Simulation summary

beta-molybdenum digermanide / r²SCAN+rVV10 / volume: 14.9 Å³/atom; vs experiment: MoGe2 (Pnma): volume = 15.65 Å³/atom (diffraction)
LaAgTi2O6 in R32, rhombohedral, element: O, temperature: 1200, vacancies: 2 / PET-MAD corrected by r²SCAN, by classical dynamics / log10 of O's tracer diffusion coefficient (or its upper limit) at 1200 K with 2% of its sites empty, in dynamics under a potential corrected by DFT: -6.28 cm²/s / log ionic conductivity of O (or its upper limit) at 1200 K with 2% of its sites empty: -0.72 log₁₀ of S/cm / activation energy of O's diffusion with 2% of its sites empty, in dynamics under a potential corrected by DFT: 0.47 eV